Calculated properties

crystal; space group; system; theory; result; lab value
monoclinic Mn₃Ga; Pm; -; r2SCAN; "density of states within about 0.2 eV of the Fermi level 0.834 states/eV per atom; largest spin moment on one atom 3.007 μB"; Mn3Ga (I4/mmm): ordered moment = 2 μB (powder, for Mn, neutron diffraction)
tetragonal LiFeP; P4/nmm; -1.5% uniaxial deformation along [001]; rSCAN; calculated band gap 0.00 eV; -
tetragonal CsO₂; I4/mmm; -; PBEsol; lowest optical phonon at the zone centre (negative if imaginary) 129.9 cm⁻¹; -
hexagonal DyLaRu₆C₄; P6/mmm; -; PBE; magnetic moment 0.41 μB per atom; -